DFT results

Hf₂Nb₂Mo₂C₅ [Cm, no. 8], -0.8% equibiaxial strain in (001)
functional: PBEsol
volume: 12 Å³/atom

HfZrSi2O8 [I-4m2], +1.2% uniaxial strain along [100]
functional: PBE
calculated direct gap E_g,dir: 4.945 eV

CuAu-ordered Ga₀.₅Al₀.₅N
functional: r2SCAN
relative energy vs. the Cm polymorph: 10.18 meV/atom

ordered Hg₀.₅Mg₀.₅S [P3m1, no. 156], +1% uniaxial deformation along [0001]
functional: PBE
calculated band gap: 0.8 eV

BaTiO3 [Amm2]
functional: PBEsol
relative energy vs. the R3m polymorph: 0.33 meV/atom

Ag₂PbGeS₄ [C2/m, no. 12]
functional: PBEsol
remark: doubtful: it includes the strain energy of another functional's geometry
formation energy per atom: -0.2 eV/atom
observed: Ag2PbGeS4 (phase not stated): formation enthalpy -303.6 kJ/mol (298 K, saturated solid solution based on the compound, extrapolated from 240-290 C, EMF)

Ba₂RuMnBi₄ [I4̄m2, no. 119], +1.5% biaxial strain parallel to (001), zero out-of-plane strain
functional: PBE
remark: doubtful
average DOS within approximately ±0.2 eV of the Fermi level: 1.113 states/eV per atom
total energy per atom referenced to zero strain: 3.708 meV/atom
mean in-plane stress σ_∥ (positive = tensile): 1.348 GPa

Ge6SSe5 [P2/m]
functional: SevenNet-l3i5 (machine-learned potential)
remark: without LO-TO splitting
highest Γ-point phonon frequency: 219 1/cm

2H-niobium disulphide, under 6 GPa
functional: rev-vdW-DF2
lowest optical-branch frequency at the BZ center (negative for an imaginary mode): 27.25 1/cm

Ba₂SrHf₃O₉ [P4/mmm, no. 123]
functional: r2SCAN
remark: doubtful
harmonic average of the effective mass of holes over crystal directions: 1.310 m_0

SrCaScTcO₆ [F4̄3m, no. 216]
functional: MACE-MPA-0 (machine-learned potential)
lowest optical-branch frequency at the BZ center (negative for an imaginary mode): -178.7 1/cm

Cu₃In₂AlO₆ [C2/m, no. 12]
functional: AM05
lowest optical-branch frequency at the BZ center (negative for an imaginary mode): 74.12 1/cm

Sc₂Ta₂GaAs [F222, no. 22], +1.6% biaxial strain parallel to (010), zero out-of-plane strain
functional: PET-MAD-S 1.6 (machine-learned potential)
total energy per atom referenced to zero strain: 8.010 meV/atom
mean in-plane stress σ_∥ (positive = tensile): 4.338 GPa

HfCrC [P3m1, no. 156]
functional: PET-OMat-S (machine-learned potential)
volume: 13 Å³/atom

zirconium mononitride (ZrN) [P6₃/mmc, no. 194], +0.5% uniaxial deformation along [0001]
functional: r2SCAN
remark: doubtful
mean carrier speed at the Fermi energy: 4.641 10⁵ m/s

delafossite copper indium oxide, +1% equibiaxial strain in (101̄0)
functional: PBE+D3(BJ)
volume: 14 Å³/atom
observed: unstrained CuInO2 (R-3m): volume 13.60 Å³/atom (diffraction)

Fe₃Ni₅ [Pmm2, no. 25]
functional: MEAM (force field)
G_VRH: 73.27 GPa
E_VRH: 193.3 GPa

L10 FePt [P4/mmm], -0.5% biaxial strain in the (001) plane
functional: MEAM (force field)
total energy per atom referenced to zero strain: 0.447 meV/atom
mean in-plane stress σ_∥ (positive = tensile): -1.091 GPa

WCr₃O₈ [Pm, no. 6], -1.5% equibiaxial strain in (001)
functional: MACE-MPA-0 (machine-learned potential)
total energy per atom referenced to zero strain: 3.012 meV/atom
mean in-plane stress σ_∥ (positive = tensile): -2.837 GPa

ordered Sc₀.₂₅In₀.₂₅Al₀.₅N [P4̄2m, no. 111]
functional: rVV10
remark: doubtful: it includes the strain energy of another functional's geometry
formation energy per atom: -1.1 eV/atom

TiBr2, sheet, on the lattice of ZrBr2
functional: r2SCAN
remark: doubtful: the gap is so narrow that the bands may be inverted
effective mass of electrons: 2.67 m_0

sylvanite AuAgTe₄, +0.75% uniaxial deformation along [010]
functional: r2SCAN
lowest optical-branch frequency at the BZ center (negative for an imaginary mode): 42.19 1/cm

ordered ZrGe₀.₅Si₀.₅O₄ [R3m, no. 160], under 6 GPa
functional: HSE06@PBE
calculated band gap: 6.4 eV

potassium iron disulfide (KFeS₂) [C2/c, no. 15]
functional: PBEsol
density ρ: 2.896 g/cc
average nearest-neighbor distance: 2.436 Å
a-axis lattice constant: 6.870 Å
lattice parameter b: 11.10 Å
c: 5.168 Å
∠(a, c) of the conventional cell: 112.2 degrees
observed: density 2.66 g/cm³ (X-ray density, X-ray diffraction), a = 7.092, b = 11.348, c = 5.398 Å (powder X-ray diffraction, on the paper's own axes)